Calculated properties

A (100)-oriented film of Ga2Al3As5 (~8 Å slab cut parallel to the {110} planes of the cubic parent structure) was studied in r2SCAN meta-GGA, where its calculated smallest direct gap equals 1.470 eV.

The neutral C vacancy (V_C) (site 2 of 6) in TiSiC2 (P3m1, no. 156) (36-atom supercell) was studied in r2SCAN meta-GGA, where its net spin moment of the cell equals 1.999 μB and its largest spin moment on one atom equals 0.286 μB.

Within PW91, the (100) PtPdGeSi surface (Pmn21, no. 31) (3.6 Å thick) is found to have a calculated band gap of 0.00 eV.

Sr2RuNbO6 (I4/m, no. 87) was studied in DFT (PBE), where its density of states within about 0.4 eV of the Fermi level equals 0.288 states/eV per atom, its spin polarisation near the Fermi level equals -59.87 % and its largest spin moment on one atom equals 0.799 μB.

Within LAK, the (100) MgPbO2 surface (P4/nmm, no. 129) (4.0 Å thick) is found to have an electron affinity of 2.83 eV.

TaV (Pm-3m, no. 221) was studied in DFT (PBEsol), where its density equals 12.53 g/cm³, its mean distance to the nearest neighbour equals 2.712 Å, its mean distance from V to its 8 nearest neighbours equals 2.712 Å and its mean distance from Ta to its 8 nearest neighbours equals 2.712 Å.

Within r2SCAN meta-GGA, SnPb3TeSe3 (Cm) is found to have a calculated gap between filled and empty levels of 0.093 eV.

Within r2SCAN meta-GGA, the (11-20) Ti2CN surface (R-3m, no. 166) (7.5 Å thick) is found to have a mean distance to the nearest neighbour of 2.050 Å, a distance between the film's outermost nuclei of 6.093 Å and a shortest distance between two atoms of 1.992 Å.

A substitutional Hf impurity at the Zr site (Hf_Zr) in Zr2CSe (R-3m, no. 166) (substituted fraction x = 1/14) was studied in DFT (PBE) (remark: doubtful), where its density of states within about 0.4 eV of the Fermi level equals 0.312 states/eV per atom.

A substitutional Se impurity at the S site (Se_S) in silver copper sulfide (Pnma, no. 62) (substituted fraction x = 1/8) was studied in r2SCAN meta-GGA, where its lattice constant a equals 8.117 Å, its lattice constant b equals 4.000 Å, its lattice constant c equals 6.626 Å, its mean distance from the doped site to its 5 nearest neighbours equals 2.480 Å and its change in volume per atom equals 0.943 %.

Within PW91, the (110) surface of zinc-blende CdS (F-43m) (4.2 Å film) is found to have an ionization energy of 6.05 eV. Experimentally, CdS (phase not stated) has an ionisation energy of 6.7 eV (single crystal, (110) face, 1x1 surface).

YInGeMoS8 (I-4m2) was studied in SevenNet-0 (machine-learned potential), where its volume equals 25.2 Å³/atom.

The (11-20) surface of B2NP (P3m1) (5.8 Å film) was studied in optB88-vdW, where its electron affinity equals 4.52 eV.

A substitutional In impurity at the Zn site (In_Zn) (site 2 of 2) in MgZn2O3 (R3, no. 146) (substituted fraction x = 1/8) was studied in MS2 (remark: doubtful: it includes the strain energy of another functional's geometry), where its substitution energy equals 0.98 eV.

Within SevenNet-0 (machine-learned potential), H4Pb2CuO4BrCl (P4mm, no. 99) is found to have a volume of 15.9 Å³/atom.

Within DFT-LDA, the (10-10) Pb2CdS2Se surface (P-3m1, no. 164) (3.6 Å thick) is found to have an electron affinity of 4.25 eV.

Sc2In (P63/mmc) was studied in DFT (PBE), where its lattice constant a equals 5.061 Å and its lattice constant c equals 6.295 Å. In experiments on it, a = 5.05, c = 6.3 Å (powder).

Within r2SCAN meta-GGA, the (111) L12 Ni3Fe surface (8.1 Å thick) (remark: doubtful) is found to have a spin polarisation near the Fermi level of -53.39 %.

Within DFT (PBE), MnFeGe4 (I422) is found to have an energy of formation of -0.06 eV/atom.

Cr2Mo2FeCoB4 (P2/m) was studied in SCAN (remark: doubtful: it includes the strain energy of another functional's geometry), where its energy of formation equals -0.37 eV/atom.

A substitutional O impurity at the F site (O_F) in cadmium(II) fluoride (I4/mmm, no. 139) (biaxial ε_∥ = -1.2% on (001), 2.5% O) was studied in DFT (PBEsol), where its lattice constant a equals 3.761 Å, its lattice constant c equals 5.441 Å, its mean distance from the doped site to its 4 nearest neighbours equals 2.279 Å and its change in volume per atom equals 0.085 %.

Within DFT-LDA, C15 TaCo2 (Fd-3m, no. 227) is found to have a density of states within about 0.4 eV of the Fermi level of 1.482 states/eV per atom, a spin polarisation near the Fermi level of -5.86 % and a largest spin moment on one atom of 0.190 μB.

Hf2Zr2TiN5 (Immm, no. 71) was studied in DFT (PBEsol), where its volume equals 11.2 Å³/atom.

Within PBE+D3(BJ), a sheet of BiSbTe3 (P21/m) (1 layer) is found to have a mean electron mass of 0.10 m_e.